{"compound": "UAc2Tl2S6", "space_group": "C2/m", "method": "r2SCAN+rVV10", "electron effective mass m* [mₑ]": 14.00}
{"compound": "SnCu4Ca2Ge3", "space_group": "P-4m2", "method": "r²SCAN", "reflectance trough wavelength [nm]": 480, "reflectance at the local minimum of the reflection spectrum [%]": 33}
{"compound": "In2Hf", "space_group": "Pnma", "method": "r²SCAN", "ε_1 at 633 nm": 5.3, "imaginary part of the dielectric function at 633 nm": 24}
{"compound": "Cd3P2O8", "space_group": "P2_1/c", "method": "r²SCAN", "shortest P–O bond length [Å]": 1.54, "shortest Cd–O bond length [Å]": 2.21}
{"compound": "GaMn2YC", "space_group": "Cmcm", "method": "r²SCAN", "cell volume per atom [Å^3/atom]": 15}
{"compound": "A15 PtV3", "method": "r²SCAN", "cell volume per atom [Å^3/atom]": 14, "expt.": "volume 13.95 Å³/atom (diffraction)"}
{"compound": "Mg4NiAu3", "space_group": "P4/mmm", "method": "r²SCAN", "mean Bader basin volume V_Bader of Mg [Å³]": 5.6, "mean Bader basin volume V_Bader of Ni [Å³]": 23.4, "mean Bader basin volume V_Bader of Au [Å³]": 28.9}
{"compound": "Pb3I4Br2", "space_group": "R-3m", "method": "r2SCAN+rVV10 shifted to the HSE06 gap", "energy at which direct absorption first reaches 1 per micrometre [eV]": 3.30, "theoretical energy difference ΔE (absorption onset minus band gap) [eV]": 0.40, "energy at which direct absorption first reaches 10 per micrometre [eV]": 3.80, "direct optical absorption coefficient α at λ = 589 nm [per μm]": 0.00, "η_max of an ideal 0.5 μm thick solar cell (direct transitions only) [%]": 2.8}
{"compound": "ScNiSn2", "space_group": "Cmcm", "method": "r²SCAN", "formation energy from the elements [eV per atom]": -0.4}
{"compound": "GaPd2Ba2", "space_group": "C2/c", "method": "r²SCAN", "volume-normalized absorption cross section of a small nanosphere in water (400–700 nm) [μm²/μm³]": 24, "volume-normalized absorption cross section of a small nanosphere in water (700–1350 nm) [μm²/μm³]": 6.0}
{"compound": "Ga9Pt3Y2", "space_group": "C2/c", "method": "r²SCAN", "Drude plasma energy ħΩ_p [eV]": 2.14, "RMS Fermi velocity [×10⁵ m/s]": 2.67, "λ × ρ_0 [×10⁻¹⁶ Ω m²]": 30.9, "minimum unscreened plasma frequency [eV]": 2.01, "maximum plasma frequency [eV]": 2.30, "ρλ along the most favorable axis [×10⁻¹⁶ Ω m²]": 28.1}
{"compound": "MgPd2Al2", "space_group": "P-3m1", "method": "r²SCAN", "shortest Pd–Al bond length [Å]": 2.49, "shortest Mg–Pd bond length [Å]": 2.64}
{"compound": "Li2AgBiF6", "space_group": "R3", "method": "HSE", "theoretical minimum direct energy gap [eV]": 5.44, "theoretical band gap with SOC [eV]": 4.69, "theoretical lowest direct bandgap including spin-orbit interaction [eV]": 4.81}
{"compound": "La2W2N5", "space_group": "P4/mmm", "method": "r²SCAN", "total DOS at the Fermi energy calculated with SOC [per eV per atom]": 0.21, "binding energy per atom relative to free atoms (SOC included) [eV per atom]": 6.42}
{"compound": "C8H8Cu3Na2O16", "space_group": "P-1", "method": "r2SCAN+U+rVV10", "average Bader charge of Na [e]": 0.90, "average Bader charge of Cu [e]": 1.25, "average Bader charge of H [e]": 0.09, "average Bader charge of C [e]": 1.70, "average Bader charge of O [e]": -1.25}
{"compound": "GaCu2", "space_group": "P-62m", "method": "r²SCAN", "remark": "metallic, and in good metals electrons carry most of the heat", "Pugh's ratio B/G": 2.76, "v_l [km s⁻¹]": 4.86, "S-wave velocity V_S [km s⁻¹]": 2.40, "mean sound speed [km s⁻¹]": 2.70, "Debye temperature T_D [K]": 345, "minimum lattice thermal conductivity κ_min [W m⁻¹ K⁻¹]": 1.0}